Co₈NbTi₃ [R3m]; DFT (PBEsol); V/N 12 Å³/atom
ordered WSe₀.₂₅S₁.₇₅ [Cm], -3.6% biaxial strain in the (100) plane; PET-OMat-S+D3(BJ) (machine-learned potential); V/N 17 Å³/atom
3R-MoS₂ [R3m], +0.75% biaxial strain in the (0001) plane; PBE+D3(BJ); V/N 17 Å³/atom; vs lab value: unstrained MoS2 (R3m): volume 17.61 Å³/atom (diffraction)
Te [Pm3̄m], started as Pmma; r²SCAN+D3(BJ); V/N 32 Å³/atom; vs lab value: Te (P3121): volume 33.94 Å³/atom (diffraction)
AlFe₆Zr₄Sb [P3̄m1], spins alternating (0001) planes; DFT (LDA); V/N 14 Å³/atom
GaB₂Sb₃ [Cc]; DFT (PBEsol); V/N 21 Å³/atom
Ga3PAs2 [Imm2]; DFT (PBEsol); V/N 22 Å³/atom
Zn₆S₃Te₂Se [P31m]; PET-OMAD-S (machine-learned potential); V/N 23 Å³/atom